rocksalt LaSe; PBEsol; volume: 27.3 Å³/atom [experiment: volume 27.60 Å³/atom (diffraction)]
wurtzite MgTe [P63mc], -3% biaxial strain in the (10-10) plane; PBEsol; theoretical band gap: 2.26 eV [experiment: unstrained MgTe (β, wurtzite, P63mc): band gap 3.49 eV (direct)]
karrooite (MgTi2O5) [Cmcm], +2% biaxial strain in the (001) plane; PBE; longest distance from Mg to its first shell of neighbours: 2.212 Å; strain normal to the (001) plane: -1.447 %
orthorhombic MnNiPd2 [No. 25]; PET-OMat-S (machine-learned potential); formation energy: -0.11 eV/atom
monoclinic GeO8Si3 [No. 5], external pressure of 8 GPa; HSE06@PBE; theoretical band gap: 6.80 eV
HfZr3O8 [Amm2], -3% biaxial strain in the (001) plane, other dimensions held; PBEsol; hole mass (harmonic mean over directions): 1.038 m_e; energy relative to the unstrained cell: 40.78 meV/atom; mean in-plane stress, positive in tension: -20.68 GPa
cubic LaNaO6Sn2 [No. 225]; PBE0@PBE; theoretical smallest direct gap: 3.710 eV
Fe5CoNi4 [P2/m], -0.5% biaxial strain in the (001) plane; PBEsol; volume: 10.7 Å³/atom